Calculated properties

YZnRhGe2 [I-4m2], neutral Y vacancy, 25-atom cell, from the pure elements
functional: DFT-r2SCAN
formation energy E_f: 4.19 eV

Cs3RbCd2Pb2 [Pm], aluminum replacing lead (Al(Pb)) (8-fold site), 1 in 8
functional: M06-SX
theoretical max. energy gap near E_F: 0.518 eV
theoretical ε(lowest unoccupied) − ε(highest occupied): 0.518 eV
net magnetic moment of the simulation cell (spin only): 1 μB
highest spin moment of any atom: 0.082 μB

Ga4Al3P4As3 [R3m], lead replacing aluminum (Pb(Al)) (site 3 of 3), 1 in 9
functional: DFT (LDA)
theoretical max. energy gap near E_F: 0.634 eV
theoretical ε(lowest unoccupied) − ε(highest occupied): 0.000 eV

Ta3VSe10 [Pm]
functional: r2SCAN+D3(BJ)
formation energy: -0.50 eV per atom

(001)-oriented Na3NbSe4 surface [I-43m], 11.0 Å film
functional: TASK
EA: 3.95 eV

copper metasilicate [Pmma]
functional: SOGGA
remark: not the ground state
highest spin moment of any atom: 0.637 μB

PdNiGe [P4/nmm], indium replacing palladium (In(Pd)), 12.5% In
functional: DFT-HSE06
electronic density of states near the Fermi level (within about 0.4 eV): 0.294 states/eV per atom

SrZnSi [P63/mmc], germanium replacing silicon (Ge(Si)), 1 in 8
functional: SOGGA
electronic density of states near the Fermi level (within about 0.4 eV): 0.303 states/eV per atom

ZrTe2S [P21/m]
functional: r2SCAN+D3(BJ)
volumetric mass density: 6.098 g/cm3
nearest-neighbor distance averaged over all atoms: 2.713 Å
a-axis length: 5.445 Å
lattice parameter b: 3.830 Å
unit-cell parameter c: 10.08 Å
β angle of the conventional unit cell: 101.3 deg

hexagonal bismuth phosphate [P3121], antimony replacing phosphorus (Sb(P)), 1 in 6
functional: r2SCAN+D3(BJ)
substitution energy E_sub: 5.37 eV

double perovskite Cs2NaFeCl6 [Fm-3m]
functional: DFT-r2SCAN
highest spin moment of any atom: 4.072 μB
observed: ordered moment = 3.4 μB (for Fe, 1.5 K, neutron powder diffraction)

CoTeI [C2/m], two-dimensional crystal, 1 layer
functional: DFT (LDA)
ionization energy: 5.02 eV

Ca3SbBr3 [Pm-3m], neutral antimony self-interstitial (Sb(i)), 28-atom cell, from the pure elements
functional: DFT-PBEsol
formation energy E_f: 2.67 eV

(001)-oriented LaPb surface [I41/amd], 22.1 Å film
functional: DFT-r2SCAN
surface formation energy: 0.50 J m⁻²

Sn2Ge5Si [Pm], neutral missing germanium atom (v(Ge)) (site 5 of 5), 32-atom cell
functional: DFT-r2SCAN
average outward displacement of the defect's nearest neighbors: -0.474 Å
maximum atomic displacement in the host lattice: 1.707 Å

Hg2ZnTe3 [I-4m2], phosphorus replacing tellurium (P(Te)) (next to 4 Hg), 1 in 15
functional: r2SCAN+D4+SOC
remark: doubtful: it includes the strain energy of another functional's geometry
substitution energy E_sub: 0.88 eV